rhombohedral O₃SbTl [R-3, rhombohedral] by DFT-PBE → volume 20.2 Å³ per atom; vs measured: O3SbTl (P6322): volume 17.40 Å³/atom (diffraction)
TiAs [P63/mmc] by MACE-MPA-0 (machine-learned potential) → volume 17.6 Å³ per atom
Ga3AlP4 [R3m], -1.2% biaxial strain in the (0001) plane by DFT-PBE → volume 20.5 Å³ per atom
K2NaAsCl6 [Fm-3m], at 4 GPa by DFT-PBEsol → volume 23.8 Å³ per atom